DFT results

At the PBE level, gallium-site titanium in Cu2ScGaO4 (space group P-3m1, No. 164) (1/4 substitution) (remark: doubtful: the moment doesn't fit the electron count, so bands are partly filled on this k-mesh) shows a M_tot per cell of 0.873 μB and a largest atomic spin magnetic moment of 0.702 μB. At the HSEsol level, Cd substituting for Li in LiSrTiH6 (space group F-43m) (1 in 4) (remark: doubtful) shows a calculated maximum gap around the Fermi energy of 1.305 eV. At the PBE level, a sheet of 1T-HfSe2 (space group P-3m1) (4 layers) shows a VBM depth below vacuum of 5.4 eV. According to RPBE, the (001) NaCl-type YBi surface (15.8 Å thick) has an E_vac − E_F of 3.8 eV. According to PBE, a neutral germanium-site vacancy (next to 3 Ge and 1 Sn) in SnGe (space group P3m1, No. 156) (Sn-rich limit, 32-atom supercell) has a formation enthalpy of 0.7 eV. At the WC level, KMg3ZnAsO3 (space group Amm2, No. 38) shows an electron effective mass m* of 0.13 mₑ. Measurements on bulk CaF2 (Fm-3m) find a band gap of 12.0 eV (298 K). According to HSE06@PBE, the (111) surface of CaF2 (space group Fm-3m) (9.4 Å film) has a calculated E_gap of 8.7 eV. At the PBEsol level, In2AlPAs2 (space group Cm, No. 8) shows a volume of 25 Å³ per atom. At the r²SCAN+D3(BJ) level, a sheet of ZrSnTe4 shows a N(E) within ~0.4 eV of E_F of 0.359 states/eV per atom. Experimentally, SnO (P4/nmm) has a volume of 17.46 Å³/atom (diffraction). According to PBE+D3(BJ), tetragonal SnO has a volume of 17 Å³ per atom. According to PBE, the (001) MgZr2O5 surface (space group Cmcm, No. 63) (10.4 Å thick) (remark: doubtful: it includes the strain energy of another functional's geometry) has a surface formation energy of 1.4 J/m2. According to PBE, L12 CuPd3 has a D_calc of 10.91 g/cm³, an average nearest-neighbor distance ⟨d_NN⟩ of 2.741 Å, a lattice constant a of 3.877 Å, an average distance d_avg from Pd to the 12 nearest atoms of 2.741 Å and an average distance d_avg from Cu to the 12 nearest atoms of 2.741 Å.